## hafnium dioxide, (001)-cut slab, about 8 Å thick
PBE results
theoretical direct band gap: 4.255 eV

## Hf3TiO8 (Fmm2), neutral O vacancy (4-fold site), 24-atom cell, from the pure elements
PBE results
defect formation energy: 5.66 eV

## quartz-type germanium oxide, (0001)-oriented surface, 5.7 Å film
PBEsol results
E_vac − E_VBM: 8.14 eV

## GeSb2S2Te2 (R3m)
HSE06 results
theoretical band-gap energy: 0.90 eV

## SnSiGe2 (Cm)
GFN1-xTB (tight binding) results
V/N: 25.4 Å³ per atom

## Bi3SbO4Br4, sheet
LDA results
remark: doubtful
CBM depth below vacuum: 5.12 eV

## Ga2SeS (R3m), ultrathin sheet, 2 layers
HSE06@PBE results
theoretical band-gap energy: 2.33 eV

## Al6P2AsSb3 (Pmm2), neutral Sb vacancy (VSb) (site 3 of 3), 48-atom cell, from the pure elements
PET-OMat-S (machine-learned potential) results
defect formation energy: 2.58 eV

## ZrSiC2 (R3m), Al on the Si site (AlSi), 1 in 7
r2SCAN+SOC results
remark: doubtful: it includes the strain energy of another functional's geometry
energy of substitution: 0.68 eV

## antifluorite Rb2S (Fm-3m)
PBE+D4 results
remark: doubtful: it includes the strain energy of another functional's geometry
ΔE_f: -1.06 eV per atom
measured: formation enthalpy -83.2 kcal/mol (298 K)

## zirconium(III) nitride (P6_3/mmc), (10-10)-oriented surface, 5.5 Å film
LDA results
surface energy per unit area: 2.47 J/m^2

## pyrite FeS2 (Pa-3), (001) surface, 7.9 Å film
LDA results
remark: doubtful
average nearest-neighbor distance ⟨d_NN⟩: 2.133 Å
film thickness (nucleus to nucleus): 6.456 Å
minimum distance between any two atoms: 2.092 Å

## Ge2InSbTe5 (P3m1), neutral O at an interstitial site (O(i)), 36-atom cell
rVV10 results
D(E) averaged from about 0.4 eV below to about 0.4 eV above E_F: 0.347 states/eV per atom

## Ti4TeS3 (P-6m2)
PBE results
D(E) averaged from about 0.4 eV below to about 0.4 eV above E_F: 0.707 states/eV per atom

## gadolinium(III) oxide, (0001)-cut slab, about 12 Å thick
PBEsol results
E_vac − E_VBM: 5.85 eV

## CsCl-type CoBe, (110)-oriented surface, 7.3 Å film
PBE results
work function Φ: 4.96 eV

## B1 caesium chloride, (001)-oriented surface, 6.9 Å film
PBE results
CBM depth below vacuum: 1.13 eV

## Ta2W3N5 (P-6m2)
PBE results
D(E) averaged from about 0.4 eV below to about 0.4 eV above E_F: 0.374 states/eV per atom

## Sn2Ti2S7Se (P3m1), neutral Ti vacancy (VTi) (next to 6 S), 36-atom cell
LDA results
net μ_spin per cell: 0.000 Bohr magnetons
largest on-site spin moment: 0.000 Bohr magnetons

## barium zirconium oxide (Cmmm), under +0.8% of biaxial strain in the (110) plane
PBEsol results
theoretical maximum gap around the Fermi energy: 2.908 eV
theoretical HOMO-LUMO gap: 2.908 eV
measured: unstrained BaZrO3 (cubic perovskite, Pm-3m): band gap 4.8 eV (powder, UV-visible spectroscopy)

## hawleyite (cadmium(II) sulfide), (110)-oriented surface, 10.5 Å film
rSCAN results
E_vac − E_VBM: 6.31 eV
measured: CdS (phase not stated): ionisation energy 6.7 eV (single crystal, (110) face, 1x1 surface)

## tetragonal zirconium oxide, (100)-oriented surface, 9.1 Å film
revTPSS results
CBM depth below vacuum: 2.03 eV
measured: ZrO2 (phase not stated): electron affinity 2.5 eV

## Li2NaRbO2 (Pmn2_1)
PET-MAD-S 1.6 (machine-learned potential) results
V/N: 15.6 Å³ per atom

## InAsCrO6 (P312)
r2SCAN results
remark: doubtful: it includes the strain energy of another functional's geometry
ΔE_mix vs. P-31m In2CrO6 and P-31m As2CrO6: -49.50 meV/atom